Calculated properties

monoclinic ordered PbSe0.125Te0.875 in C2/m, #12, +1.6% [010] uniaxial strain, lateral dimensions fixed by DFT-LDA → calculated E_g 0.43 eV
rhombohedral InGaZnO4 (IGZO) in R3m, #160, uniaxial [0001] strain of -1.5% by DFT (PBE) → hole eff. mass (directional harmonic avg.) 1.109 m₀
trigonal C2Si in P3m1, #156, under biaxial strain of -3.6% in the (0001) plane by DFT (PBEsol) → one-third of the trace of the high-frequency dielectric tensor 7.032, long-wavelength index of refraction (isotropic average) 2.652, Δn (n_e − n_o) 0.041
MoTe2, sheet, +3.6% biaxial strain in its plane by r2SCAN meta-GGA (remark: without LO-TO splitting) → maximum zone-center phonon frequency (no LO-TO splitting) 284 cm^-1
Hf2ZrTi2N5 in Imm2 by MACE-MPA-0 (machine-learned potential) → E_form -1.76 eV atom⁻¹
ZnTe in F-43m by PBE+D3 → volume 29.3 Å³/atom; vs observed: volume = 28.22 Å³/atom (diffraction)
monoclinic SnGeSi4O12 in C2, #5, under biaxial strain of +1% in the (001) plane by revPBE+D3 → hole eff. mass (directional harmonic avg.) 3.175 m₀
monoclinic nickel cadmium germanide Ni4Cd3Ge3 in P2/m, #10, at 5 GPa by DFT (PBEsol) → cell parameter a 5.044 Å, b 3.991 Å, unit cell dimension c 7.338 Å, mass density 8.881 g/cm³, average nearest-neighbor distance 2.410 Å, minimum first-shell distance around Cd 2.540 Å
spinel zirconium(IV) nitride by HSE06@PBE → calculated E_g (direct) 1.949 eV; vs observed: Zr3N4 (cubic (c-Zr3N4), I-43d): band gap = 1.6 eV
Cd2BeS2Se in P3m1 by DFT (PBE) → modulus of rigidity (Hill average) 13.04 GPa, Hill-averaged Young's modulus 36.25 GPa, C11 62.96 GPa, C12 48.30 GPa, C13 40.45 GPa
Ti2S3Se in P3m1 by rev-vdW-DF2 → E_form -1.39 eV atom⁻¹
B1 lithium chloride, uniaxial [001] strain of -1.6% by GW (G₀W₀@PBE) → calculated E_g 9.10 eV; vs observed: unstrained LiCl (Fm-3m): band gap = 9.4 eV
monoclinic Hf2ZrSiO8 in Cm, #8, at 2.5 GPa by HSE06@PBE → calculated E_g (direct) 5.572 eV
monoclinic PbZn3Se2Te2 in Pm, #6 by DFT-LDA (remark: doubtful) → hole eff. mass (directional harmonic avg.) 0.533 m₀
tetragonal Ga3As2Sb in I-4m2, #119 by PET-MAD-S 1.6 (machine-learned potential) → C44 48.09 GPa, ν_VRH 0.236, Vickers hardness H_V from an empirical formula 5.631 GPa, isotropic aggregate V_P 4.482 km/s, S-wave velocity of the polycrystalline material 2.635 km/s, Debye characteristic temperature from elastic data 298.3 K
cubic zirconium cobalt iridium antimonide Zr4CoIr3Sb4 in P-43m, #215 by DFT (PBEsol) (remark: without LO-TO splitting) → maximum zone-center phonon frequency (no LO-TO splitting) 245 cm^-1
CuGeO2 in Cmc21 by DFT (PBE) → DOS within ~0.2 eV of E_F 0.319 states/eV per atom
Ruddlesden–Popper Sr4V3O10, under biaxial strain of +1% in the (001) plane by DFT (PBE) → DOS within ~0.4 eV of E_F 0.352 states/eV per atom, spin polarization near E_F 22.77 %, maximum site-projected spin moment 0.417 μB, total energy per atom referenced to zero strain 2.581 meV/atom, average in-plane stress (tensile positive) 2.617 GPa
rhombohedral potassium copper phosphide K4CuP2 in R-3m, #166, cell parameters taken from K4CdP2 by DFT (PBEsol) → calculated E_g 0.00 eV
orthorhombic tantalum niobium germanide Ta2NbGe6 in C222, #21 by PET-OMat-S (machine-learned potential) → volume 16.5 Å³/atom
orthorhombic gold bismuth hydride AuBiH4 in Cmmm, #65 by r²SCAN+D3(BJ) → DOS within ~0.2 eV of E_F 0.225 states/eV per atom
tetragonal silver mercury tin selenide Ag2HgSnSe4 in I-42m, #121 by TPSS (remark: doubtful: it includes the strain energy of another functional's geometry) → E_form -0.18 eV atom⁻¹
trigonal scandium indium yttrium nitride ScIn2YN4 in P3m1, #156 by DFT (PBE) → volume 16.1 Å³/atom
monoclinic ordered Ta1.5Nb0.5O5 in Pm, #6, under biaxial strain of -0.8% in the (001) plane by r2SCAN meta-GGA → calculated E_g 2.36 eV